{"compound": "GeC3O8", "space_group": "C2", "system": "+2% uniaxial strain along [100]", "method": "HSEsol", "computed E_g [eV]": 6.42}
{"compound": "orthorhombic Ni1 Ru1", "space_group": "#25", "system": "on the lattice of NiFe", "method": "r2SCAN meta-GGA", "computed E_g [eV]": 0.00}
{"compound": "orthorhombic Nb2O5 (niobium pentoxide)", "space_group": "#59", "measured": "Nb2O5 (amorphous): band gap 3.4 eV", "method": "HSE06@PBE", "computed E_g [eV]": 4.08}
{"compound": "trigonal N3 Sc2 Y1", "space_group": "#164", "system": "on the lattice of Sc2InN3", "method": "DFT (PBEsol)", "computed E_g [eV]": 0.00}
{"compound": "monoclinic Mo4 S5 Se3", "space_group": "#6", "system": "-2.4% biaxial strain in the (001) plane, other dimensions held", "method": "HSE06@PBE", "computed E_g [eV]": 1.22}
{"compound": "orthorhombic Ba1 Br3 Cs1", "space_group": "#62", "system": "on the lattice of CsSrBr3", "method": "HSE06@PBE", "computed E_g [eV]": 5.88}
{"compound": "CaSc2Si2O8", "space_group": "P-3c1", "method": "DFT (PBE)", "computed E_g [eV]": 4.77}
{"compound": "Sb2 Se2 Sn1 Te2", "system": "freestanding sheet", "method": "HSE06@PBE", "computed E_g [eV]": 0.63}
{"compound": "Au2Bi", "space_group": "Fd-3m", "measured": "band gap 0 eV (a metal, no gap)", "method": "HSE06 hybrid DFT", "computed E_g [eV]": 0.00}
{"compound": "orthorhombic In4 S1 Se1 Te2", "space_group": "#42", "system": "+1% biaxial strain in the (010) plane", "method": "DFT (PBEsol)", "computed E_g [eV]": 0.00}
{"compound": "rhombohedral Cd1 Hg1 Te2", "space_group": "#160", "system": "+4.5% uniaxial strain along [0001], other dimensions held", "method": "rVV10", "computed E_g [eV]": 0.00}
{"compound": "cubic Hf1 O3 Sn1", "space_group": "#221", "system": "at 6 GPa", "method": "PBE0@PBE", "computed E_g [eV]": 3.35}
{"compound": "B20 nickel monosilicide", "space_group": "#198", "system": "+2.4% biaxial strain in the (001) plane, other dimensions held", "measured": "unstrained NiSi (Pnma): band gap 0 eV (a metal, no gap)", "method": "DFT (PBEsol)", "computed E_g [eV]": 0.00}
{"compound": "orthorhombic Ca2 O6 Sn1 Zr1", "space_group": "#25", "method": "HSE06@PBE", "computed E_g [eV]": 4.31}
{"compound": "orthorhombic Ge1 O8 Sn2 Zr1", "space_group": "#25", "method": "DFT (PBE)", "remark": "doubtful", "computed E_g [eV]": 0.72}
{"compound": "tetragonal Ga1 N8 Sc5 Y2", "space_group": "#123", "method": "HSE06 hybrid DFT", "computed E_g [eV]": 1.13}
{"compound": "orthorhombic Cu2 K1 Nb1 Se4", "space_group": "#40", "method": "r2SCAN meta-GGA", "computed E_g [eV]": 1.64}
{"compound": "HfSi5N8", "space_group": "R-3m", "method": "HSE06@PBE", "computed E_g [eV]": 3.27}
{"compound": "hexagonal Mo1 S2 Se2 V1", "space_group": "#187", "system": "at 4.5 GPa", "method": "DFT (PBE)", "computed E_g [eV]": 0.00}
{"compound": "cubic CdAl2Se4 (cadmium aluminum selenide)", "space_group": "#227", "measured": "CdAl2Se4 (I-4): band gap 3.08 eV (13 K, optical energy gap)", "method": "HSE06 hybrid DFT", "computed E_g [eV]": 2.23}
{"compound": "2H-silver gallium oxide", "measured": "AgGaO2 (3-layer polytype, R-3m): band gap 2.5 eV (powder, diffuse reflectance)", "method": "GW (G0W0@PBE)", "computed E_g [eV]": 1.66}
{"compound": "GaN (gallium nitride)", "system": "+4.5% biaxial strain in the (0001) plane", "measured": "unstrained GaN (P63mc): band gap 3.39 eV (300 K)", "method": "HSE06@PBE", "computed E_g [eV]": 2.24}
{"compound": "monoclinic ZrI4 (zirconium tetraiodide)", "space_group": "#13", "system": "-1.2% uniaxial strain along [100]", "method": "HSE06 hybrid DFT", "computed E_g [eV]": 2.57}
{"compound": "BiSbSe3", "system": "sheet", "method": "GLLB-SC", "computed E_g [eV]": 1.26}